{"formula": "Ba2ZrTiO6", "sg": "P4/mmm", "case": "-2% biaxial strain in the (110) plane", "xc": "DFT-PBE", "computed bandgap energy [eV]": 1.77, "expt.": "unstrained Ba2ZrTiO6 (alloy, Pm-3m): band gap = 3.3 eV (diffuse reflectance)"}
{"formula": "hexagonal close-packed Al", "case": "(0001) in-plane biaxial strain of -0.5%", "xc": "rVV10", "remark": "without LO-TO splitting", "highest phonon wavenumber at q = 0 (without LO–TO splitting) [cm-1]": 305}